Simulation summary

According to DFT (r2SCAN), HfNbSi (Ima2) (remark: without LO-TO splitting) has an ω_max(Γ) of 380 cm⁻¹. At the DFT (r2SCAN) level, Mn2RhIn (F-43m) (on the lattice of Mn2CoIn) (remark: without LO-TO splitting) shows an ω_max(Γ) of 264 cm⁻¹. At the SevenNet-l3i5 (machine-learned potential) level, WCr2 (Fd-3m) (remark: without LO-TO splitting) shows an ω_max(Γ) of 275 cm⁻¹. At the MACE-MPA-0 (machine-learned potential) level, HfTaAg (P4/nmm) (remark: without LO-TO splitting) shows an ω_max(Γ) of 130 cm⁻¹. According to DFT (PBEsol), sanmartinite (zinc tungsten oxide) (uniaxial strain ∥ [010]: +2%) (remark: without LO-TO splitting) has an ω_max(Γ) of 877 cm⁻¹. In experiments on unstrained ZnWO4 (P2/c), the highest zone-centre phonon is 906.9 cm⁻¹ (Raman scattering). At the hybrid DFT (HSE06) level, Au4PdSr (P-6m2) (remark: without LO-TO splitting) shows an ω_max(Γ) of 181 cm⁻¹. According to r2SCAN+D3(BJ), BaO8P2Ti (P-3m1) (remark: without LO-TO splitting) has an ω_max(Γ) of 1206 cm⁻¹. According to DFT (r2SCAN), stannite Cu2HgSiTe4 (I-42m) (remark: without LO-TO splitting) has an ω_max(Γ) of 351 cm⁻¹.